Ta2Pt3 in I4/mmm was studied in DFT (PBEsol), where its volume equals 16.2 Å³ per atom.

Within r2SCAN meta-GGA, NaLuPo<sub>2</sub> in R-3m, no. 166 (uniaxial [11-20] strain of +0.8%) is found to have a static permittivity of 15.6.

lead selenide (Pb<sub>3</sub>Se<sub>4</sub>) in Pbam, no. 55 was studied in r2SCAN meta-GGA, where its energy of formation equals -0.43 eV per atom.

Within DFT (PBEsol), ordered LiNbSe<sub>1.5</sub>S<sub>0.5</sub> in P3m1, no. 156 is found to have a bulk modulus of 76 GPa.

Within PET-OMat-S (machine-learned potential), magnesium carbide (Mg<sub>2</sub>C) in Fm-3m, no. 225 is found to have a volume of 13.6 Å³ per atom.

zinc gallium selenide (Zn<sub>3</sub>Ga<sub>2</sub>Se<sub>6</sub>) in R3, no. 146 was studied in HSE06 hybrid DFT, where its computed smallest direct gap equals 2.261 eV.

Ba<sub>2</sub>YSbO<sub>6</sub> in Fm-3m, no. 225 (keeping the Ba<sub>2</sub>ScSbO<sub>6</sub> lattice) was studied in DFT (PBEsol), where its lowest optical phonon at the zone centre (negative if imaginary) equals -88.47 cm⁻¹.

Within MS0, the Sr-Zr-Rh compound SrZrRh<sub>2</sub> in P4/mmm, no. 123 is found to have an energy of formation of -0.54 eV per atom.

Within HSE06 hybrid DFT, Zr2Se in P63/mmc is found to have a volume of 21.6 Å³ per atom. As measured, Zr2Se (Pnnm) has a volume of 19.91 Å³/atom (diffraction).

Ga<sub>2</sub>AlBP<sub>4</sub> in Amm2, no. 38 (uniaxial [010] strain of -4.5%) was studied in GFN1-xTB (tight binding), where its energy relative to the unstrained cell equals 16.28 meV/atom and its uniaxial stress, positive in tension equals -6.072 GPa.

Within r²SCAN+rVV10, lithium scandium niobium oxide (LiSc<sub>2</sub>NbO<sub>6</sub>) in R3, no. 146 is found to have a computed band gap of 4.38 eV.

Within rSCAN, Ni2PdSn in Cmcm (on the lattice of Ni2AuSn) is found to have a density of states within about 0.2 eV of the Fermi level of 0.630 states/eV per atom.

Within DFT (PBEsol), zirconium carbide (Zr<sub>3</sub>C<sub>2</sub>) in P-3m1, no. 164 (biaxial ε<sub>∥</sub> = +0.75%, (11-20) plane) is found to have a computed band gap of 0.00 eV.

BaInSi<sub>2</sub>Ge in Imm2, no. 44 was studied in HSE06 hybrid DFT, where its energy of formation equals -0.08 eV per atom.

the Al-Pd-Ga compound AlPdGa in P-6m2, no. 187 was studied in DFT (PBEsol), where its resistivity times mean free path, ρλ (in the basal plane) equals 11.69 10⁻¹⁶ Ω m² and its resistivity times mean free path, ρλ (along c) equals 12.13 10⁻¹⁶ Ω m².

Within DFT (PBEsol), the Ag-Zn compound Ag<sub>5</sub>Zn in P-6m2, no. 187 (remark: without LO-TO splitting) is found to have a top optical phonon of 195 cm⁻¹.

molybdenum cobalt silicide (MoCoSi) in P-62m, no. 189 was studied in r2SCAN meta-GGA (remark: doubtful), where its resistivity at 300 K equals 114.1 μΩ cm.

cesium scandium selenide (CsScSe<sub>2</sub>) in C2/c, no. 15 was studied in optB88-vdW (remark: doubtful: it includes the strain energy of another functional's geometry), where its energy of formation equals -1.58 eV per atom.

the Cu-Al compound Cu<sub>2</sub>Al in C2/m, no. 12 was studied in DFT (PBEsol), where its density of states within about 0.2 eV of the Fermi level equals 0.253 states/eV per atom.

the La-Rh-Cu compound LaRh<sub>2</sub>Cu<sub>4</sub> in I4/mmm, no. 139 was studied in MACE-MPA-0 (machine-learned potential), where its shear modulus (Hill average) equals 32.25 GPa, its Young's modulus (Hill average) equals 88.54 GPa, its elastic constant C11 equals 149.9 GPa, its elastic constant C12 equals 103.0 GPa, its elastic constant C13 equals 82.57 GPa and its elastic constant C33 equals 211.2 GPa.

Within PET-MAD-S 1.6 (machine-learned potential), Y2PtCuAl4 in Amm2 (remark: without LO-TO splitting) is found to have a top optical phonon of 361 cm⁻¹.

Within SevenNet-0 (machine-learned potential), Li2TaNb5O16 in P1 is found to have an energy of formation of -2.60 eV per atom.

niobium oxide (NbO) in Pm-3m, no. 221 (uniaxial [111] strain of +0.5%) was studied in HSE12s, where its computed band gap equals 0.00 eV. When unstrained NbO (NaCl type, Pm-3m) is measured, the band gap is 0 eV (a metal, no gap).

the Ti-Zr-Zn compound Ti<sub>2</sub>ZrZn in P4mm, no. 99 was studied in DFT (PBEsol), where its energy of formation equals -0.11 eV per atom.